Simulation summary

| Crystal | Space group | Method | Mean atomic volume [Å³ per atom] | experiment |
|---|---|---|---|---|
| TiPdGe | P6̄m2 | PBEsol | 15.1 | TiPdGe (P-62m): volume = 15.52 Å³/atom (293 K, diffraction) |
| In4BSb5 | R-3m | PBEsol | 24.9 | - |